Simulation summary

With PBEsol, we obtain for Li₂MnF₅ (C2/c, monoclinic) (-1% [010] uniaxial strain) (remark: not the ground state) an a-axis length of 10.02 Å, a unit cell dimension b of 4.909 Å, a cell parameter along the c axis of 7.429 Å, a mass density of 3.223 g cm⁻³, an average nearest-neighbor distance of 1.872 Å and a shortest F–X distance (X in the first shell) of 1.839 Å. Measurements on Li2MnF5 (C2/c) find a = 10.016, b = 4.948, c = 7.408 Å (on the paper's own axes).
Calculations on SnGeTe₂ (R3̄m, rhombohedral) (biaxial ε_∥ = +3.6%, (0001) plane) with PBEsol yield an a-axis length of 4.462 Å, a cell parameter along the c axis of 20.40 Å, a mass density of 6.322 g cm⁻³, an average nearest-neighbor distance of 3.054 Å, a shortest Sn–X distance (X in the first shell) of 3.154 Å and a maximum distance from Sn to its first-shell neighbors of 3.156 Å.
Calculations on LaCeH₆ (R3̄m, rhombohedral) with PBE yield an a-axis length of 3.887 Å, a cell parameter along the c axis of 19.09 Å, a mass density of 5.686 g cm⁻³ and an average nearest-neighbor distance of 2.357 Å.
With PBE, we obtain for Ta₂Mo₄CN₅ (P3m1, trigonal) (biaxial ε_∥ = +2%, (0001) plane) an a-axis length of 2.955 Å, a cell parameter along the c axis of 17.10 Å, a mass density of 10.63 g cm⁻³, an average nearest-neighbor distance of 2.207 Å, a shortest Ta–X distance (X in the first shell) of 2.222 Å and a maximum distance from Ta to its first-shell neighbors of 2.253 Å.
With PBE, we obtain for FeNiGe (P6₃/mmc, hexagonal) an a-axis length of 4.081 Å, a cell parameter along the c axis of 5.103 Å, a mass density of 8.444 g cm⁻³, an average nearest-neighbor distance of 2.421 Å, a shortest Ni–X distance (X in the first shell) of 2.356 Å and a maximum distance from Ni to its first-shell neighbors of 2.679 Å. As measured, FeNiGe (P63/mmc) has a = 4.016, c = 5.082 Å (MnGeNi type, hexagonal).
With PBE+U, we obtain for Ba3FeTa2O9 (C2/m) an a-axis length of 10.07 Å, a unit cell dimension b of 5.876 Å, a cell parameter along the c axis of 7.208 Å and a conventional unit cell angle β of 91.00 °.
With PBEsol, we obtain for Pb₂SeTe (R3̄m, rhombohedral) an a-axis length of 4.430 Å, a cell parameter along the c axis of 21.69 Å, a mass density of 8.394 g cm⁻³, an average nearest-neighbor distance of 3.099 Å, a shortest Pb–X distance (X in the first shell) of 3.064 Å and a maximum distance from Pb to its first-shell neighbors of 3.202 Å.
Calculations on wurtzite GaN (P63mc) (-1% uniaxial strain along [0001]) with PBEsol yield an a-axis length of 3.189 Å, a cell parameter along the c axis of 5.134 Å, a mass density of 6.150 g cm⁻³, an average nearest-neighbor distance of 1.944 Å, a shortest Ga–X distance (X in the first shell) of 1.944 Å and a maximum distance from Ga to its first-shell neighbors of 1.944 Å. As measured, GaN (wurtzite, P63mc) has a = 3.189, c = 5.186 Å (single crystal, 5e+19 carriers per cm³, 298 K, high-pressure grown platelets). As measured, unstrained GaN (P63mc) has a density of 6.1 g/cm³ (298 K).
With r²SCAN, we obtain for monoclinic WP₂ an a-axis length of 8.481 Å, a unit cell dimension b of 3.192 Å, a cell parameter along the c axis of 7.475 Å, a mass density of 9.250 g cm⁻³, an average nearest-neighbor distance of 2.384 Å and a conventional unit cell angle β of 119.3 °. Measurements on WP2 (C2/m) find a = 8.49, b = 3.162, c = 7.456 Å (alpha, monoclinic OsGe2-type, single crystal, single-crystal X-ray diffraction, on the paper's own axes) and a density of 9.3 g/cm³ (α).
Calculations on Sn₃SiGe₅C₉ (P31m, trigonal) with PBEsol yield an a-axis length of 5.757 Å, a cell parameter along the c axis of 8.175 Å, a mass density of 6.053 g cm⁻³, an average nearest-neighbor distance of 1.979 Å, a shortest Ge–X distance (X in the first shell) of 1.940 Å and a maximum distance from Ge to its first-shell neighbors of 2.049 Å.
Calculations on SrHfO₃ (R3m, rhombohedral) (under 10 GPa pressure) with PBEsol yield an a-axis length of 5.707 Å, a cell parameter along the c axis of 6.989 Å, a mass density of 7.938 g cm⁻³ and a (V − V_0)/V_0 of -5.242 %. In experiments on SrHfO3 (orthorhombic perovskite, Pnma) at ambient pressure, the density is 7.6 g/cm³.
Calculations on In₃GaN₄ (Pm, monoclinic) (biaxial ε_∥ = +1%, (010) plane) with PBEsol yield an a-axis length of 8.250 Å, a unit cell dimension b of 3.408 Å, a cell parameter along the c axis of 8.294 Å, a mass density of 6.712 g cm⁻³, an average nearest-neighbor distance of 2.070 Å and a shortest N–X distance (X in the first shell) of 1.947 Å.
Calculations on FeB-type TiSi (Pnma, orthorhombic) with LDA yield an a-axis length of 6.410 Å, a unit cell dimension b of 3.596 Å, a cell parameter along the c axis of 4.930 Å, a mass density of 4.438 g cm⁻³, an average nearest-neighbor distance of 2.452 Å and a shortest Ti–X distance (X in the first shell) of 2.525 Å. Experiment gives it a = 6.55, b = 3.64, c = 4.99 Å (published cell of synthetic TiSi, on the paper's own axes) and a density of 4.21 g/cm³ (X-ray).
Calculations on Fe6PtNi5 (P4/mmm) (+1.6% uniaxial strain along [110]) with PBE yield an a-axis length of 2.583 Å, a cell parameter along the c axis of 21.38 Å, a mass density of 9.591 g cm⁻³, an average nearest-neighbor distance of 2.513 Å, a shortest Ni–X distance (X in the first shell) of 2.506 Å and a maximum distance from Ni to its first-shell neighbors of 2.583 Å.
With PBEsol, we obtain for MgBeO₂ (P3m1, trigonal) (+0.5% [11̄00] uniaxial strain) an a-axis length of 3.016 Å, a cell parameter along the c axis of 4.812 Å, a mass density of 2.872 g cm⁻³, an average nearest-neighbor distance of 1.717 Å, a shortest Be–X distance (X in the first shell) of 1.588 Å and a maximum distance from Be to its first-shell neighbors of 1.588 Å.
Calculations on PtCuAl (F4̄3m, cubic) with PBEsol yield an a-axis length of 5.690 Å, a mass density of 10.30 g cm⁻³ and an average nearest-neighbor distance of 2.464 Å.